Compound; Space group; Case; Method; Remark; Result; measured
Co3Pd2Ni3; P3m1; -; TM; -; "electronic DOS in a window of about ±0.2 eV centered on the Fermi energy 1.091 states/eV per atom; electron spin polarization in an energy window around E_F -70.16 %; largest on-site spin moment 1.882 μ_B"; -
Hf2TiPd2Ni2Bi4; Pm; P = 8 GPa; PET-OMat-S (machine-learned potential); -; cell volume per atom 19.5 Å^3/atom; -
Mn2NiAl3; P4/mmm; -; rSCAN; -; magnetization M 0.91 μ_B/atom; -
ordered Sn0.5Si0.5O2; P312; under biaxial strain of +3% in the (0001) plane; vdW-DF-cx; -; theoretical bandgap energy 2.23 eV; -
Mg3S2Te; P-3m1; -; CHGNet 0.3.0 (machine-learned potential); -; cell volume per atom 20.7 Å^3/atom; -
high-pressure clinoenstatite (MgSiO3); C2/c; -; HSE06; -; theoretical bandgap energy 6.66 eV; MgSiO3 (enstatite, Pbca): band gap = 8.8 eV (300 K, normal-incidence specular reflectance)
Zr3AlN; Cmcm; +3% [010] uniaxial strain; HSE06; -; cell volume per atom 17.6 Å^3/atom; -
LaFe2Ga; P63/mmc; -; r2SCAN; -; cell volume per atom 19.8 Å^3/atom; -
ordered W0.5Mo0.5S2; P-6m2; ordering with P-6m2 symmetry, 50% of pairs unlike; HSE06+D3; -; "volumetric mass density 6.351 g/cm³; average nearest-neighbour interatomic distance 2.384 angstrom; unit-cell parameter a 6.280 angstrom; c-axis lattice parameter 12.49 angstrom"; -
KRbNaHoF6; P4/nmm; -; r2SCAN; -; largest on-site spin moment 3.889 μ_B; -
ordered PbS0.75Te0.25; C2/m; -; PBEsol; -; cell volume per atom 27.5 Å^3/atom; -
ordered Ta0.5Nb0.5Sn2; I422; under biaxial strain of +1.5% in the (110) plane; r2SCAN; -; "electronic DOS in a window of about ±0.2 eV centered on the Fermi energy 0.568 states/eV per atom; ΔE vs. the undeformed cell 7.203 meV atom⁻¹; ⟨σ_∥⟩ (tension positive) 3.262 GPa"; -
Rb2I3BrF2; Pmm2; -; r2SCAN; -; ΔE relative to the I4mm configuration -6.225 meV atom⁻¹; -
Co4PdPt3; Cm; -; PBEsol; -; "electronic DOS in a window of about ±0.2 eV centered on the Fermi energy 0.948 states/eV per atom; electron spin polarization in an energy window around E_F -70.14 %; largest on-site spin moment 1.903 μ_B"; -
Ti4VN4; I4/m; -; HSE06; -; cell volume per atom 10.0 Å^3/atom; -
V4CrRu3; P4/mmm; -; WC; doubtful: it includes the strain energy of another functional's geometry; heat of formation -0.24 eV/atom; -
Ba2CuO2F2; I4/mmm; P = 4 GPa; SevenNet-l3i5 (machine-learned potential); -; cell volume per atom 15.8 Å^3/atom; -
Be2Zn3S4Te; R3m; -; HSE06; -; theoretical bandgap energy 2.37 eV; -
VPO5; C2/c; -; LDA; doubtful: it includes the strain energy of another functional's geometry; total-energy difference E − E_P4/nmm 21.79 meV atom⁻¹; -
Nb2TaVSn4Sb4; I4mm; -; r2SCAN; -; cell volume per atom 21.6 Å^3/atom; -
WRuNiSi3; R3m; -; RPA@r2SCAN; -; heat of formation -0.07 eV/atom; -
FePt3; P4/mmm; -; PBEsol; -; magnetization M 0.00 μ_B/atom; FePt3 (disordered, Fm-3m): saturation moment per atom = 1 μB (disordered by plastic deformation, 24.9 at.% Fe)
NiB4; R-3m; under biaxial strain of -1.6% in the (0001) plane; PBEsol; -; cell volume per atom 7.1 Å^3/atom; -
AlBrI2; P-1; P = 2 GPa; HSE06+D3; -; "largest Br–ligand distance in the first coordination shell 2.247 angstrom; volume change -19.88 %"; -
PbSi4C; P3m1; -; rev-vdW-DF2; -; electronic DOS in a window of about ±0.4 eV centered on the Fermi energy 0.197 states/eV per atom; -
C8H10N14O4; P-1; under biaxial strain of -2% in the (001) plane; PET-OMat-S+D3(BJ) (machine-learned potential); -; cell volume per atom 9.8 Å^3/atom; unstrained C8H10N14O4 (P-1): volume = 9.96 Å³/atom (150 K, diffraction)
UNi2In; Fm-3m; -; r2SCAN+rVV10; -; cell volume per atom 16.3 Å^3/atom; -
Y2ScTiO6; R-3; -; LDA; -; magnetization M 0.10 μ_B/atom; -
CoPt2; I4/mmm; -; EAM (force field); -; cell volume per atom 13.6 Å^3/atom; -
Zr3Pd2Ni2Bi2Sb2; Pm; -; r2SCAN; -; cell volume per atom 20.9 Å^3/atom; -
C14 TaCo2; P63/mmc; -; r2SCAN; -; cell volume per atom 12.3 Å^3/atom; TaCo2 (Fd-3m): volume = 12.59 Å³/atom (diffraction)
SrRh2SiGe; I4mm; -; MACE-MPA-0 (machine-learned potential); -; cell volume per atom 19.0 Å^3/atom; -